compound  symmetry  case  method  result  lab value
AuCuAl2  P2/m  -  DFT (PBEsol)  mean distance from the Au site to its 12 nearest neighbours 2.774 Å  -
zinc-blende GaSb  F-43m  +2.4% biaxial strain parallel to (001), zero out-of-plane strain  PET-OMAD-S (machine-learned potential)  energy relative to the unstrained cell 10.30 meV/atom; mean in-plane stress, positive in tension 2.306 GPa  -
Cd2SSe  P3m1  -  PET-OMat-S (machine-learned potential)  volume 28.0 Å³/atom  -
Y2B  R-3m  in the Y2C lattice  r2SCAN+rVV10  density of states within about 0.2 eV of the Fermi level 1.539 states/eV per atom; mean Fermi velocity 2.025 10⁵ m/s  -
rock-salt CaSe  Fm-3m  -  DFT (PBEsol)  mean electron mass 0.37 m_e  -
zinc-blende InP  -  under uniaxial strain of -2.4% in the [110] direction  DFT (PBEsol)  Poisson's ratio (Hill average) 0.302; longitudinal speed of sound in a polycrystal 4.839 km/s; transverse speed of sound in a polycrystal 2.579 km/s; elastic Debye temperature 293.1 K  unstrained InP (F-43m): Poisson's ratio 0.36, longitudinal speed of sound 5.13 km/s; unstrained InP (zincblende, F-43m): transverse speed of sound 3.1 km/s (300 K), Debye temperature 321 K (0 K)
diamond cubic Sn  -  under uniaxial strain of +1% in the [111] direction  PET-OMat-S (machine-learned potential)  volume 37.0 Å³/atom  unstrained Sn (Fd-3m): volume 34.19 Å³/atom (diffraction)
C54 TiSi2  Fddd  under an applied pressure of 2 GPa  DFT (PBEsol)  longest distance from Ti to its first shell of neighbours 2.738 Å; change in volume -1.271 %  -
pyrite-type PdAs2  -  -  DFT (PBEsol)  density 7.893 g/cm³; mean distance to the nearest neighbour 2.460 Å; lattice constant a 5.997 Å; mean distance from the Pd site to its 6 nearest neighbours 2.501 Å  density 7.94 g/cm³ (pyrite, 298 K), a = 5.97 Å (C2 (pyrite type))
rock-salt SrSe  Fm-3m  -  optB86b-vdW  hole mass (harmonic mean over directions) 0.420 m_e  -
bromargyrite (AgBr)  -  under an applied pressure of 6 GPa  hybrid DFT (HSE06)  calculated smallest direct gap 4.189 eV  AgBr (phase not stated) at ambient pressure: smallest direct gap 4.44 eV (4.2 K, exciton peak plus binding energy, optical absorption)
BaS3  P-421m  (110)-plane biaxial strain: -1%  DFT (PBEsol)  longitudinal speed of sound in a polycrystal 4.414 km/s; transverse speed of sound in a polycrystal 2.563 km/s; elastic Debye temperature 295.9 K  -
AlCu  R-3m  -  AM05  density of states within about 0.2 eV of the Fermi level 0.302 states/eV per atom; mean Fermi velocity 9.512 10⁵ m/s; Drude plasma energy (mean over directions) 8.214 eV; Drude plasma energy (in the basal plane) 8.576 eV; Drude plasma energy (along c) 7.438 eV; resistivity times mean free path, ρλ (mean over directions) 7.753 10⁻¹⁶ Ω m²  -
Ti  P6/mmm  +0.5% uniaxial strain along [1-100]  DFT-LDA  density of states within about 0.2 eV of the Fermi level 0.982 states/eV per atom; mean Fermi velocity 2.416 10⁵ m/s; energy relative to the unstrained cell 0.086 meV/atom; uniaxial stress, positive in tension 0.750 GPa  -
Ti2VC3  I4/mmm  -  DFT (PBEsol)  lattice constant a 2.996 Å; lattice constant c 12.67 Å; density 5.335 g/cm³; mean distance to the nearest neighbour 2.086 Å  -
Ga3AlSb4  P-4m2  -  DFT-LDA  volume 27.8 Å³/atom  -